First-principles data

At the hybrid DFT (HSE06) level, HfTi2SiC4 (space group P3m1) shows a calculated electronic band gap of 1.35 eV.
At the hybrid DFT (HSE06) level, a (010) slab of In3Al2P5 (space group C2/m) (5.6 Å film) shows a calculated electronic band gap of 0.00 eV. In experiments on In3Al2P5 (alloy, P63mc), the band gap is 2.23 eV (nanostructure, 300 K, photoluminescence).
At the HSE06+D3 level, ZnTe (space group R-3m) shows a calculated electronic band gap of 1.61 eV. As measured, ZnTe (F-43m) has a band gap of 2.26 eV (bulk).
At the DFT-PBEsol level, a slab model of the (001) surface of Rb2HgGeSe4 (about 14 Å thick (on the ordered crystal's own axes), with S for the outermost Se) shows a calculated electronic band gap of 0.00 eV.
At the HLE16 level, RbAgH2Br4 (space group I222) shows a calculated electronic band gap of 5.04 eV.
At the DFT (r2SCAN) level, Ca2Sc3Se6 (space group C2/m) shows a calculated electronic band gap of 0.00 eV.
According to HSE12, Sc5Ag4Al (space group P4/mmm) has a calculated electronic band gap of 0.00 eV.
At the DFT-PBEsol level, a (100) slab of U2Pd2Sn (space group P4/mbm) (7.4 Å film) shows a calculated electronic band gap of 0.00 eV. In experiments on bulk U2Pd2Sn (P4/mbm), the band gap is 0 eV (a metal, no gap).
According to hybrid DFT (HSE06), BaPtTeO6 (space group P312) has a calculated electronic band gap of 4.04 eV.
According to DFT-PBEsol, a (11-20) slab of Ag6Cu (space group R-3) (3.7 Å film) has a calculated electronic band gap of 0.00 eV.
At the hybrid DFT (HSE06) level, Ag2In2Sn (space group P4/mbm) shows a calculated electronic band gap of 0.00 eV.
At the hybrid DFT (HSE06) level, a (010) slab of Sr2ZnGeN (space group P21/m) (5.6 Å film) shows a calculated electronic band gap of 0.00 eV.
At the hybrid DFT (HSE06) level, the (100) surface of ScTaCo2Bi2 (space group Pmn21) (6.4 Å film) shows a calculated electronic band gap of 0.46 eV.
According to HSE06+D3(BJ), TaWReS6 (space group Cm) has a calculated electronic band gap of 1.12 eV.
According to vdW-DF-cx, a slab model of the (11-20) surface of Ca2LaAg2Ge2 (about 11 Å thick (on the ordered crystal's own axes), with Au for the outermost Ag) has a calculated electronic band gap of 0.00 eV.
According to DFT (LDA), a two-dimensional structure of MnS6F2 (space group C2/m) (1 layer) (remark: not the ground state) has a calculated electronic band gap of 0.40 eV.